PBEsol gives rhombohedral AlN2Sc (R3m) a ρ_calc of 3.366 g cm⁻³, a mean nearest-neighbour (NN) spacing of 1.948 Å, a lattice constant a of 3.249 Å, a c lattice constant of 16.18 Å and a mean distance d_avg of the 4 nearest atoms from the Al site of 1.950 Å. r²SCAN gives cubic BiCsK2 (Fm-3m) a ρ_calc of 4.106 g cm⁻³, a mean nearest-neighbour (NN) spacing of 3.807 Å, a lattice constant a of 8.792 Å and a mean distance d_avg of the 8 nearest atoms from the Bi site of 3.807 Å. PBEsol gives cubic Mo2NbZr (Fm-3m) a ρ_calc of 9.159 g cm⁻³, a mean nearest-neighbour (NN) spacing of 2.808 Å, a lattice constant a of 6.485 Å and a mean distance d_avg of the 8 nearest atoms from the Zr site of 2.808 Å. PBEsol gives hexagonal Be7Mg (P-6m2) a ρ_calc of 1.895 g cm⁻³, a mean nearest-neighbour (NN) spacing of 2.274 Å, a lattice constant a of 4.883 Å, a c lattice constant of 3.708 Å, an average nearest-neighbor distance around Be (CN = 12) of 2.381 Å and an average nearest-neighbor distance around Mg (CN = 12) of 2.430 Å. PBEsol gives zinc-blende AlP a ρ_calc of 2.353 g cm⁻³, a mean nearest-neighbour (NN) spacing of 2.368 Å, a lattice constant a of 5.469 Å and a mean distance d_avg of the 4 nearest atoms from the Al site of 2.368 Å. In the lab, AlP (F-43m) shows a density of 2.42 g/cm³ (zincblende, 298 K) and a = 5.45 Å (zincblende, 298 K). PBEsol predicts that CoCu2Al (P4/mmm) has a ρ_calc of 7.740 g cm⁻³, a mean nearest-neighbour (NN) spacing of 2.466 Å, a lattice constant a of 3.487 Å, a c lattice constant of 3.757 Å and a mean distance d_avg of the 12 nearest atoms from the Co site of 2.531 Å. PBEsol gives hexagonal Hf3N4Ti (P-6m2) a ρ_calc of 12.15 g cm⁻³, a mean nearest-neighbour (NN) spacing of 2.211 Å, a lattice constant a of 3.081 Å, a c lattice constant of 10.63 Å and a mean distance d_avg of the 6 nearest atoms from the Ti site of 2.176 Å. r²SCAN gives orthorhombic Ga3N2P (Imm2) a ρ_calc of 5.315 g cm⁻³, a mean nearest-neighbour (NN) spacing of 2.022 Å, a lattice constant a of 3.406 Å, a b-axis length of 10.26 Å, a c lattice constant of 4.793 Å and an average distance from the Ga site to the atoms in its nearest-neighbour shell of 1.997 Å. PBEsol predicts that SeZn (-1.6% uniaxial deformation along [001]) has a ρ_calc of 5.393 g cm⁻³, a mean nearest-neighbour (NN) spacing of 2.435 Å, a minimum distance from Zn to its nearest neighbors of 2.435 Å, a largest Zn–ligand distance in the first coordination shell of 2.435 Å and a mean transverse normal strain of 0.609 %. Experimentally, unstrained SeZn (F-43m) has a density of 5.26 g/cm³ (theoretical density). PBEsol predicts that tetragonal Li4OS (P4/mmm) has a ρ_calc of 1.839 g cm⁻³, a mean nearest-neighbour (NN) spacing of 2.172 Å, an average nearest-neighbor distance around O (CN = 8) of 2.140 Å and an average nearest-neighbor distance around S (CN = 8) of 2.333 Å. PBEsol gives Pt (Fm-3m) (+3% biaxial strain in the (001) plane) a ρ_calc of 21.25 g cm⁻³, a mean nearest-neighbour (NN) spacing of 2.753 Å, a minimum distance from Pt to its nearest neighbors of 2.753 Å, a largest Pt–ligand distance in the first coordination shell of 2.854 Å and an out-of-plane strain normal to (001) of -4.408 %. When unstrained Pt (fcc, Fm-3m) is measured, the density is 21.4 g/cm³ (293 K). PBEsol predicts that rhombohedral CHf2O (R-3m) has a ρ_calc of 13.35 g cm⁻³, a mean nearest-neighbour (NN) spacing of 2.258 Å, a lattice constant a of 3.230 Å, a c lattice constant of 15.90 Å and a mean distance d_avg of the 6 nearest atoms from the O site of 2.352 Å. PBEsol predicts that hexagonal AsMo2Sb (P-6m2) has a ρ_calc of 9.257 g cm⁻³, a mean nearest-neighbour (NN) spacing of 2.582 Å, a lattice constant a of 3.392 Å, a c lattice constant of 6.995 Å and a mean distance d_avg of the 6 nearest atoms from the Sb site of 2.719 Å. r²SCAN predicts that tetragonal MgPSn (P4/nmm) has a ρ_calc of 4.257 g cm⁻³, a mean nearest-neighbour (NN) spacing of 2.542 Å, a lattice constant a of 3.916 Å, a c lattice constant of 8.853 Å and a mean distance d_avg of the 6 nearest atoms from the Mg site of 2.901 Å. PBEsol gives L12 LuPt3 a ρ_calc of 19.36 g cm⁻³, a mean nearest-neighbour (NN) spacing of 2.846 Å, a lattice constant a of 4.025 Å and a mean distance d_avg of the 12 nearest atoms from the Pt site of 2.846 Å. In the lab, it shows a = 4.027 Å (X-ray powder diffraction). PBEsol predicts that cubic Cl3ILi4 (Pm-3m) has a ρ_calc of 2.845 g cm⁻³, a mean nearest-neighbour (NN) spacing of 2.670 Å, a lattice constant a of 5.341 Å, an average nearest-neighbor distance around Cl (CN = 6) of 2.670 Å and an average nearest-neighbor distance around I (CN = 6) of 2.670 Å.